{"compound": "C7H10O5", "space_group": "P21", "system": "at 3 GPa", "method": "rVV10", "volume per atom [Å³/atom]": 7.6, "expt.": "C7H10O5 (P21) at ambient pressure: volume = 8.64 Å³/atom (293 K, diffraction)"}
{"compound": "tetragonal RbAgC2", "space_group": "P42/mmc", "method": "PET-OMAD-S (machine-learned potential)", "bulk elastic modulus [GPa]": 26}
{"compound": "rhombohedral Hg5Cd2Te7", "space_group": "R-3m", "method": "PET-OMat-S (machine-learned potential)", "heat of formation [eV/atom]": -0.08}
{"compound": "orthorhombic CTe2", "space_group": "Cmce", "system": "4 GPa", "method": "r2SCAN+D3(BJ)", "D(E) averaged from about 0.2 eV below to about 0.2 eV above EF [states/eV per atom]": 0.133}
{"compound": "orthorhombic TiNbMo5", "space_group": "Fmm2", "system": "ε = +1% along [010], all other strain components zero", "method": "MACE-MPA-0 (machine-learned potential)", "E_strained − E_unstrained [meV/atom]": 1.736, "uniaxial tensile stress (negative in compression) [GPa]": 3.407}
{"compound": "orthorhombic Cs3KRb2O6", "space_group": "Imm2", "method": "DFT (r2SCAN)", "volume per atom [Å³/atom]": 24.0}
{"compound": "cubic Co7Pt", "space_group": "Fm-3m", "system": "biaxially strained by +2% in the (001) plane", "method": "PBEsol+DMFT", "largest screened d-shell local moment in the paramagnetic phase [Bohr magnetons]": 1.068, "highest instantaneous on-site magnetic moment of the d electrons [Bohr magnetons]": 1.720, "m*/m_band": 2.527}
{"compound": "Ca2Cr2N3", "space_group": "C2/m", "method": "DFT-PBEsol", "volume per atom [Å³/atom]": 12.4}
{"compound": "monoclinic SrMg2PbTe4", "space_group": "P2/m", "method": "WC", "remark": "doubtful", "electron effective mass m* [mₑ]": 0.20}
{"compound": "Au2GeSe3", "space_group": "Cmc21", "method": "DFT-PBEsol", "volume per atom [Å³/atom]": 25.3}
{"compound": "orthorhombic Li2RuO3", "space_group": "Immm", "method": "DFT (r2SCAN)", "D(E) averaged from about 0.2 eV below to about 0.2 eV above EF [states/eV per atom]": 0.212, "spin polarisation near the Fermi level [%]": -96.55, "maximum spin magnetic moment on a single atom [Bohr magnetons]": 1.468}
{"compound": "SnAu2H8", "space_group": "P-1", "system": "+1.6% uniaxial strain along [100], other dimensions held", "method": "r2SCAN+D3(BJ)", "mean NN distance [Å]": 1.733, "minimum first-shell distance around Au [Å]": 1.699, "maximum first-shell Au–neighbour separation r_max [Å]": 2.015}
{"compound": "rhombohedral PbCO3", "space_group": "R32", "method": "WC", "volume per atom [Å³/atom]": 14.8, "expt.": "PbCO3 (Pnma): volume = 13.54 Å³/atom (diffraction)"}
{"compound": "rhombohedral Cr3S4", "space_group": "R-3", "method": "BEEF-vdW", "remark": "doubtful: it includes the strain energy of another functional's geometry", "heat of formation [eV/atom]": -0.66, "expt.": "Cr3S4 (brezinaite, C2/m): formation enthalpy = -599.2 kJ/mol (298.15 K)"}
{"compound": "orthorhombic Ag9Cu", "space_group": "Pmmm", "method": "DFT (LDA)", "remark": "doubtful: the k-mesh, or the interpolation on it, may be too coarse", "D(E) averaged from about 0.2 eV below to about 0.2 eV above EF [states/eV per atom]": 0.256}
{"compound": "cubic AgHgF3", "space_group": "Pm-3m", "method": "DFT (r2SCAN)", "ρ [g/cm3]": 6.785, "mean NN distance [Å]": 2.421, "cell length a [Å]": 4.472, "mean distance d_avg of the 6 nearest atoms from the Hg site [Å]": 2.236}
{"compound": "cubic DyNi2Pb", "space_group": "Fm-3m", "method": "HISS", "theoretical bandgap energy [eV]": 0.00}
{"compound": "triclinic La4Ni3PtO10", "space_group": "P-1", "method": "DFT-PBEsol", "D(E) averaged from about 0.4 eV below to about 0.4 eV above EF [states/eV per atom]": 0.218, "spin polarisation near the Fermi level [%]": -31.71, "maximum spin magnetic moment on a single atom [Bohr magnetons]": 1.264}
{"compound": "monoclinic BiO2", "space_group": "C2/c", "system": "biaxially strained by -3% in the (100) plane", "method": "DFT (r2SCAN)", "remark": "doubtful", "directionally averaged hole effective mass (harmonic mean) [mₑ]": 1.328}
{"compound": "orthorhombic CP2OSe2", "space_group": "P212121", "method": "r2SCAN+D3(BJ)", "theoretical bandgap energy [eV]": 0.93}
{"compound": "cubic Mn2PtIn", "space_group": "F-43m", "system": "lattice parameters set to Mn2CoIn values", "method": "DFT-PBEsol", "mean NN distance [Å]": 2.580, "mean distance d_avg of the 8 nearest atoms from the Pt site [Å]": 2.580}
{"compound": "tetragonal MnCo5Ga2", "space_group": "I4/mmm", "system": "+2% (110) biaxial strain, out-of-plane dimension fixed", "method": "DFT (r2SCAN)", "net magnetization [μ_B/atom]": 1.31}
{"compound": "hexagonal Ti2Sn", "space_group": "P63/mmc", "method": "DFT-PBEsol", "volume per atom [Å³/atom]": 17.7, "expt.": "volume = 17.81 Å³/atom (diffraction)"}
{"compound": "hexagonal SrHSeBr", "space_group": "P63mc", "method": "DFT (r2SCAN)", "volume per atom [Å³/atom]": 28.1}